Calculated properties

Compound; Symmetry; Case; experiment; Theory; Remark; Result
HfGe2; Cmcm; -4.5% biaxial strain in the (010) plane; -; r2SCAN; -; "maximum first-shell Ge–neighbour separation r_max 2.844 Å; ε_⊥ (normal to the (010) plane) 4.298 %"
Mn2CoAl; F-43m; -; -; r2SCAN+rVV10; doubtful: the run may have ended in a false, metastable or unconverged electronic or spin state; volume 12.8 Å³ per atom
monoclinic SnCl3; C2/m; pressure: 4 GPa; -; rVV10; doubtful: the cells may differ in a second way, such as a distortion that only some of them made, so their differences needn't come from the stated change; volume 24.9 Å³ per atom
monoclinic CaIn4BiSb; Cm; -; -; PBEsol; -; "density 7.374 g/cc; mean nearest-neighbour distance 3.191 Å; lattice parameter a 10.97 Å; lattice constant b 4.351 Å; c lattice constant 8.000 Å; conventional unit cell angle β 101.9 °"
tetragonal LaAg4Zn2; I4/mmm; -; -; r2SCAN+D3(BJ)-ATM+SOC; -; average DOS within approximately ±0.2 eV of the Fermi level 0.459 states/eV per atom
cubic KSrRhH6; F-43m; +3% (110) biaxial strain, out-of-plane dimension fixed; -; r2SCAN+D3(BJ)-ATM; -; "lowest optical-branch frequency at the BZ center (negative for an imaginary mode) 107.1 1/cm; average ε_∞ 3.329; long-wavelength refractive index n_∞ averaged over polarisation directions 1.825"
wurtzite GaP; -; pressure: 1.5 GPa; "GaP (P63mc): a = 3.842, c = 6.335 Å (nanostructure, synchrotron X-ray diffraction); GaP (zinc blende, F-43m) at ambient pressure: density 4.138 g/cm³"; r2SCAN; -; "lattice parameter a 3.821 Å; c lattice constant 6.304 Å; density 4.197 g/cc; mean nearest-neighbour distance 2.345 Å; minimum distance from Ga to its nearest neighbors 2.345 Å; maximum first-shell Ga–neighbour separation r_max 2.355 Å"
orthorhombic ordered Sr0.25Ca0.75Te0.75S0.25; Amm2; -; -; r2SCAN; -; average distance between Te and its 6 nearest neighbours 3.188 Å
tetragonal BeMgCd2Te4; P-42m; -; -; r2SCAN; -; static dielectric constant ε_0 9.5
orthorhombic SrAu2GaSn; Imm2; -; -; PET-MAD-S 1.6 (machine-learned potential); -; enthalpy of formation -0.58 eV/atom
Cu3Au-type Pt3Pb; -; -; -; PBEsol; -; enthalpy of formation -0.08 eV/atom
tetragonal ordered PbS0.4Se0.6; I4/mmm; ε_biax = +1.5% in the (001) plane; -; r2SCAN; -; computed minimum direct band gap 0.718 eV